First-principles data

Compound & Space group & System & Method & Result & measured \\
\hline
MoN & P6$_3$/mmc, No. 194 & under an applied pressure of 4.5 GPa & DFT (PBEsol) & theoretical band gap E$_g$ 0.0 eV & MoN (P63mc) at ambient pressure: band gap 0 eV (a metal, no gap) \\
CoPdSi4 & R-3m & - & HSEsol+SOC & volume per atom 14 Å³ per atom & - \\
NaCaP & F-43m & - & DFT (PBEsol) & ν (Hill average) 0.240; isotropic aggregate V$_P$ 5.931 km s⁻¹; S-wave velocity of the polycrystalline material 3.470 km s⁻¹; elastic Debye temperature θ$_D$ 390.9 K & - \\
HfZr$_2$GeO$_8$ & Cmm2, No. 35 & - & DSH & theoretical minimum direct band gap 5.210 eV & - \\
Sr3Ag2Mg2P4 & P-3m1 & +2% biaxial strain in the (10-10) plane & CAM-B3LYP & theoretical band gap E$_g$ 3.3 eV & - \\
MgLaNi2Si2 & P-3m1 & - & DFT (r2SCAN) & volume per atom 17 Å³ per atom & - \\
Ti$_3$Ga & Pm$\bar{3}$n, No. 223 & - & DFT (PBEsol) & ΔE$_f$ -0.4 eV/atom & - \\
LuAlBr$_4$Cl$_2$ & C2, No. 5 & - & PET-OMat-S+D3(BJ) (machine-learned potential) & volume per atom 28 Å³ per atom & - \\
Cd2Si2PSb2As & C2 & - & DFT (PBEsol) & ΔE$_f$ 0.0 eV/atom & - \\
Ge2SSe & I41/amd & at 2 GPa & hybrid DFT (HSE06) & volume per atom 20 Å³ per atom & - \\
marcasite-type FeSe$_2$ & Pnnm, No. 58 & - & GLLB-SC & theoretical band gap E$_g$ 0.9 eV & band gap 0.9 eV \\
BaTa$_2$O$_6$ & Pbam, No. 55 & - & N12 & volume per atom 14 Å³ per atom & - \\